Simulation summary

- gadolinium gallium boride Gd5Ga3B [P63/mcm]: PBE+U atomic volume 24.5 Å3/atom
- Ge2SbGaTe5 [P3m1], +3% biaxial strain in the (0001) plane: LDA atomic volume 27.5 Å3/atom
- Co2Cd2N [Cmmm]: PBEsol (remark: not the ground state) atomic volume 13.1 Å3/atom
- SnGe [F-43m], at 1.5 GPa: PET-OMat-S (machine-learned potential) atomic volume 29.1 Å3/atom
- Y2O3 (yttrium oxide) [R-3c], -1.5% biaxial strain parallel to (0001): PBEsol atomic volume 14.1 Å3/atom; vs measured: unstrained Y2O3 (Ia-3): volume 14.91 Å³/atom (diffraction)
- PbGe2C [P3m1]: rev-vdW-DF2 atomic volume 20.1 Å3/atom
- Ni-Cu-In compound Ni3CuIn2 [P-6m2]: PBEsol atomic volume 13.7 Å3/atom
- tetragonal barium titanate [P4mm], at 4 GPa: PW91 atomic volume 12.9 Å3/atom; vs measured: BaTiO3 (P4mm) at ambient pressure: volume 12.86 Å³/atom (diffraction)